Calculated properties

At the r²SCAN level, the (11-20) facet of Na₆AsBi (#187) (5.2 Å film) shows a conduction band minimum below the vacuum level of 2.36 eV.
At the PET-OMat-S (machine-learned potential) level, Fe2Co2PtNi (P-3m1) shows a Voigt–Reuss–Hill shear modulus of 65.63 GPa, an E_VRH of 176.2 GPa, an elastic stiffness coefficient c11 of 336.9 GPa, an elastic stiffness coefficient c12 of 132.9 GPa, an elastic stiffness coefficient c13 of 89.85 GPa and an elastic stiffness coefficient c33 of 379.2 GPa.
At the MACE-MPA-0 (machine-learned potential) level, CdHf₅Si₄ (#83) (middle pair) shows an energy of the pair relative to the two isolated defects of -0.242 eV.
According to LDA, the (110) facet of SnCoRuMn (#216) (8.6 Å film) (remark: doubtful: it includes the strain energy of another functional's geometry) has a γ_surf of 2.05 J/m2.
At the r²SCAN level, corundum-type Ti₂O₃ shows a mass density of 4.601 g/cm³, an average distance from each atom to its closest neighbor of 2.015 Å, a cell length a of 5.103 Å, a unit cell dimension c of 13.80 Å and a Ti–neighbour distance averaged over the 6 closest atoms of 2.041 Å. Experimentally, it has a density of 4.6 g/cm³ (trigonal) and a = 5.149, c = 13.642 Å (diffraction).
According to PET-MAD-S 1.6 (machine-learned potential), the (0001) surface of Mg3Bi2 (R-3c) (11.5 Å film) has a γ_surf of 0.37 J/m2.
At the r2SCAN+rVV10 level, the (101) facet of PdFe₄Hf₅ (#123) (12.1 Å film) (remark: doubtful: it includes the strain energy of another functional's geometry) shows a γ_surf of 3.04 J/m2.
According to r2SCAN+SOC, Bi₃In₄ (#148) has a density of states within about 0.4 eV of the Fermi energy of 0.460 states/eV per atom.